Task: estimate the r2SCAN+rVV10 result for rhombohedral ScInTe3 [No. 160].
Answer: lowest zone-center optical phonon frequency 28 cm^-1, highest Γ-point phonon frequency including LO–TO splitting 248 cm^-1 and mean infrared-active phonon frequency 80 cm^-1

In the lab, CaSnO3 (R-3) shows a band gap of 4.4 eV (powder, optical absorption).
Q: What does DFT-HSE06 give for ilmenite-type CaSnO3?
A: The calculated direct gap E_g^dir is 5.08 eV and the calculated SOC-corrected band gap is 4.80 eV.

Task: estimate the r2SCAN+rVV10 result for orthorhombic In2Te2S [No. 44].
Answer: κ_L along a at 300 K (BTE, r2SCAN) 4.41 W m-1 K-1, b-axis κ_l at T = 300 K obtained by solving the BTE with the r²SCAN functional 2.65 W m-1 K-1, c-axis lattice thermal conductivity at 300 K from the Boltzmann transport equation with r2SCAN 1.72 W m-1 K-1, Λ at κ_cum/κ_L = 0.5 (r2SCAN phonon BTE, 300 K) 32.5 nm, isotopically pure average lattice thermal conductivity at 300 K (r2SCAN, BTE) 2.95 W m-1 K-1 and τ_4ph⁻¹/τ_tot⁻¹ for heat-carrying modes (r2SCAN-BTE, T = 300 K) 21.6 %

Q: What does derived from AMSET without the carriers' screening of phonons (r2SCAN's bands fitted to HSE06's, with spin-orbit coupling), and from the phonons' Boltzmann equation (r2SCAN+rVV10) give for cubic ordered Hg0.25Cd0.75S [No. 215]?
A: The dimensionless figure of merit at 600 K, optimised over electron concentration, with the phonon thermal conductivity scaled from 300 K is 0.186.

Task: estimate the DFT-r2SCAN result for orthorhombic ErNiRu [No. 74].
Answer: shear modulus G 53 GPa and elastic modulus 144 GPa

Q: What does DFT-r2SCAN give for a (11-23) slab of rhombohedral La2Pd3Si [No. 166]?
A: The vacuum work function is 2.95 eV.

Q: What does DFT-r2SCAN give for monoclinic Ca5VO6 [No. 12]?
A: The shear modulus G is 85 GPa and the elastic modulus is 208 GPa.

Task: estimate the DFT-r2SCAN result for orthorhombic TiMoB2 [No. 38].
Answer: net spin moment 0.00 Bohr magnetons per atom

Task: estimate the full matrix elements in PBEsol, on HSE06's bands result for Cs2RbErO3 [C2/m].
Answer: electron mobility calculated with full electron–phonon matrix elements 27 cm²/Vs

Q: What does DFT-PBEsol give for cubic ordered Hg0.25Zn0.75Se [No. 215] (carriers: holes, per-atom: 0.1)?
A: The superconducting critical temperature T_c at a hole concentration of 0.1 per atom is 0.0 K, the T_c (anisotropic, 0.1 holes/atom) is 0.0 K, the λ_ep (hole-doped, 0.1 h⁺/atom) is 0.24 and the logarithmic average phonon frequency ω_log at 0.1 holes per atom is 8.9 meV.

Task: estimate the DFT-HSE06 result for orthorhombic Tb2Te3 [No. 70] (remark: 4f levels left out).
Answer: calculated direct gap E_g^dir 1.19 eV and calculated SOC-corrected band gap 0.87 eV

Task: estimate the DFT-r2SCAN result for a (131) slab of orthorhombic KTb2CuTe4 [No. 63].
Answer: surface formation energy 0.41 J/m^2

Task: estimate the PBEsol, with independent particles result for half-Heusler TiNiSb (gap: HSE06, wavelength: 365, period: 100, width: 30, height: 150).
Answer: film RI at 365 nm 3.25 and imaginary refractive index k of the film at 365 nm 2.37

Q: What does DFT-r2SCAN give for a (11-20) slab of rhombohedral ordered CaTe0.75S0.25 [No. 160]?
A: The E_vac − E_VBM is 5.28 eV.

Q: What does phonons at Γ and the response to a field (r2SCAN+rVV10) give for tetragonal ordered Mg0.2Zn0.8Te [No. 82] (temperature: 600, bands: hse06, carriers: electrons, doping: 19)?
A: The ε_s (AMSET input) is 9.6 and the effective polar-optical-phonon (POP) energy is 27 meV.

Measurements on CoPt3 (Pm-3m) find a volume of 14.06 Å³/atom (diffraction).
Q: What does DFT-r2SCAN give for L12 CoPt3?
A: The average volume per atom is 14.5 Å3/atom.